ZrPd$_{2}$Au (I4/mmm), 5 GPa by r2SCAN (remark: without LO-TO splitting) → top zone-centre optical mode 188 cm⁻¹
ordered In$_{1.5}$Al$_{2.5}$P$_{3}$Bi (R3m) by PET-MAD-S 1.6 (machine-learned potential) (remark: without LO-TO splitting) → top zone-centre optical mode 458 cm⁻¹
hexagonal Sb$_{2}$Te (P$\bar{3}$m1), +3% equibiaxial strain in (0001), other strain components zero by rVV10 (remark: without LO-TO splitting) → top zone-centre optical mode 153 cm⁻¹ [measured: Sb2Te (P-3m1): highest zone-centre phonon 162 cm⁻¹ (film, Raman at room temperature)]
Mn$_{2}$CoAl (F$\bar{4}$3m), +3% equibiaxial strain in (110) by PBEsol (remark: doubtful; without LO-TO splitting) → top zone-centre optical mode 376 cm⁻¹
Sc6Bi2SbS3 (C2/m), +0.8% uniaxial strain along [010] by MACE-MPA-0 (machine-learned potential) (remark: without LO-TO splitting) → top zone-centre optical mode 281 cm⁻¹
Ba$_{2}$LaFeO$_{6}$ (Fm$\bar{3}$m), at the lattice parameters of Ba$_{2}$ScFeO$_{6}$ by r2SCAN (remark: without LO-TO splitting) → top zone-centre optical mode 874 cm⁻¹
VSnO$_{2}$ (R$\bar{3}$m) by r2SCAN (remark: without LO-TO splitting) → top zone-centre optical mode 543 cm⁻¹
PbCd$_{5}$S$_{6}$ (R3), at the lattice parameters of PbCd$_{5}$Se$_{6}$ by HSE06 (remark: without LO-TO splitting) → top zone-centre optical mode 253 cm⁻¹
ordered CdSe$_{0.6}$Te$_{0.4}$ (R3m), +1.5% uniaxial deformation along [0001], cell otherwise fixed by r2SCAN (remark: without LO-TO splitting) → top zone-centre optical mode 190 cm⁻¹
SrLaAg$_{2}$Ga$_{2}$ (P$\bar{3}$m1) by PBEsol (remark: doubtful: it relaxed to a cell whose proportions differ from the given one's by over 8%; without LO-TO splitting) → top zone-centre optical mode 161 cm⁻¹
Pd$_{2}$NiIn$_{4}$ (R$\bar{3}$m) by r2SCAN (remark: without LO-TO splitting) → top zone-centre optical mode 203 cm⁻¹
BaPt2Zn2 (I4/mmm), at 1 GPa by HSE06 (remark: without LO-TO splitting) → top zone-centre optical mode 169 cm⁻¹
ordered SrTa$_{0.5}$Nb$_{0.5}$F$_{7}$ (Pm) by r2SCAN (remark: without LO-TO splitting) → top zone-centre optical mode 659 cm⁻¹
D03 Fe$_{3}$Si, under uniaxial strain of -3.6% in the [110] direction by HSE06 (remark: without LO-TO splitting) → top zone-centre optical mode 340 cm⁻¹
Y$_{4}$GeO$_{8}$ (C2/m) by r2SCAN (remark: without LO-TO splitting) → top zone-centre optical mode 761 cm⁻¹
RbAgAsCl$_{6}$ (C2) by PBEsol (remark: without LO-TO splitting) → top zone-centre optical mode 286 cm⁻¹
SrAl$_{2}$S$_{4}$ (I422) by HSE06 (remark: without LO-TO splitting) → top zone-centre optical mode 520 cm⁻¹
Re$_{5}$Ga (Cmmm), +1.5% equibiaxial strain in (100) by PBEsol (remark: without LO-TO splitting) → top zone-centre optical mode 204 cm⁻¹
ordered AlTeCl0.5Br0.5 (Cm) by PBEsol+D3(BJ)-ATM (remark: without LO-TO splitting) → top zone-centre optical mode 508 cm⁻¹
powellite (CaMoO$_{4}$), +1% equibiaxial strain in (110), other strain components zero by PBEsol (remark: without LO-TO splitting) → top zone-centre optical mode 875 cm⁻¹ [measured: unstrained CaMoO4 (I41/a): highest zone-centre phonon 877 cm⁻¹ (Raman spectroscopy)]
CoRuAu$_{2}$ (I$\bar{4}$m2), at the lattice parameters of RuRhAu$_{2}$ by HSE06 (remark: without LO-TO splitting) → top zone-centre optical mode 188 cm⁻¹
Zr$_{2}$Ti$_{3}$VC$_{6}$ (P4/mmm) by PET-MAD-S 1.6 (machine-learned potential) (remark: without LO-TO splitting) → top zone-centre optical mode 721 cm⁻¹
Sc$_{3}$FeO (Pm$\bar{3}$m), -1.5% equibiaxial strain in (111) by PET-OMat-S (machine-learned potential) (remark: without LO-TO splitting) → top zone-centre optical mode 457 cm⁻¹
ScZrAl (I4mm) by PBEsol (remark: without LO-TO splitting) → top zone-centre optical mode 287 cm⁻¹